Simulation summary

Formula	Symmetry	Case	Functional	Remark	Calculated VBM–CBM gap [eV]	experimental value
MgZn3O4	P3m1	+2.4% biaxial strain in the (11-20) plane	PBE0@PBE	-	3.56	MgZn3O4 (alloy, P63mc): band gap = 3.83 eV (film, optical absorption)
trigonal ScYO$_3$	P3m1	at p = 10 GPa	GW (G0W0@PBE)	-	5.80	ScYO3 (phase not stated): band gap = 5.8 eV (film, co-sputtered on Ge)
SrPbZr2O6	Pmm2	-1.2% uniaxial strain along [010]	DFT (PBEsol)	-	3.29	-
orthorhombic ordered Sn$_{0.5}$Ge$_{0.5}$Se	Pmc2$_1$	-4.5% [100] uniaxial strain	rVV10	doubtful: the k-points may have missed a band edge, or a crossing of bands	0.48	-
1T-ZrSe$_2$	P$\bar{3}$m1	same cell size and shape as SnSe$_2$	hybrid DFT (HSE06)	-	0.82	unstrained ZrSe2 (P-3m1): optical gap = 1.2 eV (nominal composition, actually Se-deficient, optical measurements)
monoclinic ordered In0.25Ga0.25Al0.5P	Cm	under biaxial strain of -3% in the (001) plane	HSE06@PBE	-	1.80	-
orthorhombic ZnSnO$_2$	Pmm2	-	r2SCAN+D3(BJ)	-	1.51	-
hexagonal ordered W$_{0.5}$Mo$_{0.5}$Te$_2$	P$\bar{6}$m2	-3% biaxial strain parallel to (0001)	DFT-LDA	-	0.51	-
2H-WSe$_2$	-	(0001) biaxial strain, ε$_∥$ = -2.25%, ε$_⊥$ = 0	HSE06@PBE	-	1.25	unstrained WSe2 (2H, P63/mmc): band gap = 1.2 eV (bulk, indirect)
rhombohedral CuInO$_2$	R3m	same cell size and shape as CuGaO$_2$	DFT (PBE)	-	0.00	-
SnPt2S6	P-31m	+2% biaxial strain in the (0001) plane, other dimensions held	HSE06@PBE	-	1.42	-
Hf2ZrSe6	P-3m1	-2.4% biaxial strain in the (0001) plane	PBE0	doubtful: the step to a band edge, which was taken from another method's bands, may not hold here	1.10	-